| Crystal | Space group | Case | observed | Functional | Cell volume per atom [Å^3/atom] |
|---|---|---|---|---|---|
| Y-Hf-Rh compound Y2Hf2Rh3 | No. 166 | - | - | PBEsol | 21 |
| tungsten selenide (WSe2) | No. 187 | P = 2 GPa | WSe2 (P63/mmc) at ambient pressure: volume 20.15 Å³/atom (diffraction) | GFN1-xTB (tight binding) | 19 |